Calculated properties

- Ge<sub>2</sub>BiScO<sub>5</sub> (space group P3m1): rev-vdW-DF2 cell volume per atom 14.5 Å³/atom
- Cs2CuO2 (space group I4/mmm): PET-OMat-S (machine-learned potential) cell volume per atom 27.0 Å³/atom [experimental value: volume 23.03 Å³/atom (diffraction)]